Simulation summary

## Rb6OBr4 (R-3c)
HSE06 hybrid DFT results
calculated band gap: 2.86 eV

## Bi7O5F11 (C2, No. 5)
GW (G0W0@r2SCAN) results
calculated band gap: 6.03 eV
expt.: band gap = 4.05 eV (UV-vis diffuse reflectance)

## CoCuBr4 (I-4, No. 82)
HSE06 hybrid DFT results
calculated band gap: 1.88 eV

## Ac2SiBr2 (P-3m1, No. 164)
HSE06 hybrid DFT results
calculated band gap: 0.85 eV

## AlCs10O5 (Pnnm, No. 58)
HSE06 hybrid DFT results
calculated band gap: 0.00 eV

## ordered In0.5Al0.5S (C2/m, No. 12)
HSE06 hybrid DFT results
calculated band gap: 1.03 eV

## kremersite ((NH4)2FeCl5·H2O)
HSE06 hybrid DFT results
calculated band gap: 3.06 eV

## RbMnPaSe3 (Cmcm)
HSE06 hybrid DFT results
calculated band gap: 0.00 eV